Simulation summary

compound	space group	case	functional	result	measured
LaYIn	P6₃/mmc	-	r²SCAN	La 5d electron count per atom (filled states) 2.2; centroid of the occupied La 5d PDOS (E_F = 0) -1.25 eV; La 4f electron count per atom (filled states) 0.1; centroid of the occupied La 4f PDOS (E_F = 0) -0.64 eV; Y 4d electron count per atom (filled states) 1.9; centroid of the occupied Y 4d PDOS (E_F = 0) -1.20 eV	-
Li4CrVTe2O12	P1	-	r²SCAN	electron DOS effective mass 2.8 m_0; conduction band effective density of states N_c at 300 K 1.2e+20 cm⁻³; separation between the lowest conduction band and the next one of the same spin 0.33 eV; energy separation to the opposite-spin conduction band minimum 0.00 eV; hole eff. mass 4.6 m_0; density of states effective mass of holes 2.9 m_0	-
MgZnAl₃	P2₁/m	-	r²SCAN	volume per atom 17 A^3/atom	-
full-Heusler Co₂FeGe	-	-	HSE	computed E_g (one spin channel) 1.87 eV	-
Y₂Pd₄ZnAl₃	P-4m2	-	r²SCAN	width of the energy range where the principal components of Re ε differ in sign 0.00 eV; ⟨ε_2^inter⟩ (800–2500 nm) 32	-
LaYS₃ (lanthanum yttrium sulfide)	P2₁/m	-	HSE	computed bandgap energy 1.5 eV	band gap = 2.0 eV (at an unstated temperature)
YScAg	I4mm	-	r²SCAN	⟨V_Bader⟩(Y) 22.0 Å^3; ⟨V_Bader⟩(Sc) 17.5 Å^3; ⟨V_Bader⟩(Ag) 31.6 Å^3	-
Ra3SrZn2W2O12	R3m	-	r²SCAN	electron DOS effective mass 3.5 m_0; conduction band effective density of states N_c at 300 K 1.7e+20 cm⁻³; energy difference between the first and second conduction bands 0.22 eV; hole eff. mass 1.3 m_0; density of states effective mass of holes 8.1 m_0; N_v at 300 K 5.8e+20 cm⁻³	-
Gd₂Co₂I	P-6m2	Mössbauer signal from 155Gd nuclei	r²SCAN	gadolinium isomer shift δ_IS (rel. to source in SmPd₃ matrix) 0.22 mm/s; Gd Mössbauer quadrupole coupling constant e²qQ 0.53 mm/s; main component V_zz of the EFG tensor at Gd 1.21 ×10²¹ V/m²; EFG asymmetry parameter η at the Gd site 0.00	-
Rh₇Ir₅	Cmmm	-	r²SCAN	ω_p 8.02 eV; root-mean-square Fermi velocity 5.57 ×10⁵ m/s; resistivity–mean free path product (ρλ) 4.52 ×10⁻¹⁶ Ω m²; lowest free-carrier plasma energy 7.80 eV; Drude plasma energy (maximum over directions) 8.20 eV; figure of merit ρλ along the optimal transport axis 4.35 ×10⁻¹⁶ Ω m²	-
K5TiCl8	Cmmm	-	r2SCAN+U+rVV10	shortest Ti–Cl distance 2.44 angstrom; shortest K–Cl distance 3.03 angstrom	-
Sr6CuRu2O12	C2/m	-	r2SCAN shifted to the HSE06 gap	computed E_onset − E_g 0.11 eV; direct absorption edge (α = 10 μm⁻¹) 3.25 eV; direct contribution to the absorption coefficient at 589 nm 0.00 per μm; ideal solar cell efficiency η (thickness L = 0.5 μm, direct absorption) 7.9 %	-
C₁₀H₈CuN₂O₆PV	P-1	-	r2SCAN+rVV10 shifted to the HSE06 gap	refractive index at 589 nm for light polarized at 50° to a 1.64; RI at 589 nm (vibration direction 27° from b) 1.93; refractive index at 589 nm for light polarized at 41° to a 2.02	-
La5AgSi3	P-62m	-	r²SCAN	La 5d partial density of states at the Fermi level per eV per La atom 0.55; La 4f partial density of states at the Fermi level per eV per La atom 0.049; Ag 4d partial density of states at the Fermi level per eV per Ag atom 0.015; Si 3p partial density of states at the Fermi level per eV per Si atom 0.14	-
La₂B₈O₁₅	P2/c	-	r²SCAN	c-axis hole effective mass 1.6 m_0; effective mass of holes in the b direction 12 m_0	-
La₃Ru₂Ga₉	Immm	-	r²SCAN	⟨V_Bader⟩(La) 21.5 Å^3; ⟨V_Bader⟩(Ru) 20.0 Å^3; ⟨V_Bader⟩(Ga) 18.3 Å^3	-
CsBiFeCl₆	C2	-	r2SCAN+U+rVV10	average Cs Bader charge 0.90 e; average Bi Bader charge 1.76 e; average Fe Bader charge 1.38 e; average Cl Bader charge -0.67 e	-
AcNiF₆	C2/m	-	HSE	computed E_g^dir 2.82 eV; computed band gap with SOC 2.66 eV	-
ordered Mg₀.₇₅Cd₀.₂₅O	Pmn2₁	-	r²SCAN	electron effective mass 0.35 m_0	-
MgRhIn₅	P4/mmm	-	r²SCAN	⟨V_Bader⟩(Mg) 7.6 Å^3; ⟨V_Bader⟩(Rh) 21.6 Å^3; ⟨V_Bader⟩(In) 25.7 Å^3	-
Ba₆ZnGa₃	P2₁/m	-	r²SCAN	⟨V_Bader⟩(Ba) 33.7 Å^3; ⟨V_Bader⟩(Zn) 42.2 Å^3; ⟨V_Bader⟩(Ga) 41.3 Å^3	-
Li₄CdZnSn₂	P-4m2	-	r²SCAN	volume per atom 18 A^3/atom	-
Tl₃BO₃ (thallium(I) orthoborate)	P6₃/m	-	GW (G₀W₀@r2SCAN)	computed E_g^dir 2.62 eV; VBM quasiparticle weight Z 0.77; quasiparticle weight at the conduction band minimum 0.82; computed band gap with SOC 2.49 eV; computed minimum direct band gap with spin-orbit coupling 2.61 eV	-
LaPt₄Cu	P-6m2	-	r²SCAN	main component V_zz of the EFG tensor at La 9.54 ×10²¹ V/m²; EFG asymmetry parameter η at the La site 0.00; magnitude of C_Q(La) 47.5 MHz; highest ν_NQR(La) 10.2 MHz; main component V_zz of the EFG tensor at Cu -5.68 ×10²¹ V/m²; EFG asymmetry parameter η at the Cu site 0.00	-
Gd₂Mn₃Cu₉P₇	P-6	-	r²SCAN	volume per atom 14 A^3/atom	volume = 14.43 Å³/atom (173 K, diffraction)
NbNiAl	I4mm	-	r²SCAN	unscreened intraband plasma energy 4.33 eV; minimum unscreened plasma energy over polarizations 4.01 eV; lowest bulk plasmon energy 18.33 eV; percentage of solar radiation absorbed by an opaque slab 43 %; daylight transmittance of a 10 nm film 21 %; width of the energy range where the principal components of Re ε differ in sign 0.00 eV	-
NaBaTiNbO₆	F-43m	-	r²SCAN	electron effective mass 0.58 m_0	-
RbPt3	Pmmn	-	r²SCAN	Rb 4p electron count per atom (filled states) 6.0; centroid of the occupied Rb 4p PDOS (E_F = 0) -11.42 eV; Pt 5d electron count per atom (filled states) 9.0; centroid of the occupied Pt 5d PDOS (E_F = 0) -2.72 eV	-
Cs2Li2PaSe4	C2/m	-	r2SCAN+rVV10	convex hull distance ΔE_hull 0.0 meV atom⁻¹; energy of cohesion 4.11 eV atom⁻¹; density 5.19 g/cc; ΔH_f (incl. SOC) -1.608 eV atom⁻¹	-
ScHf₃Zn₈	P3m1	-	r²SCAN	d_NN(Zn–Zn) 2.52 angstrom; shortest Hf–Zn distance 2.97 angstrom; shortest Sc–Zn distance 3.02 angstrom	-
ThOTe (thorium oxytelluride)	P4/nmm	-	r²SCAN	electron DOS effective mass 0.84 m_0; conduction band effective density of states N_c at 300 K 1.9e+19 cm⁻³; energy difference between the first and second conduction bands 0.50 eV; hole eff. mass 0.44 m_0; density of states effective mass of holes 1.1 m_0; N_v at 300 K 2.7e+19 cm⁻³	-
AlB2-type yttrium diboride	P6/mmm	-	r²SCAN	real dielectric function ε_1(633 nm) 4.5; imaginary part of the dielectric function at 633 nm 8.3	-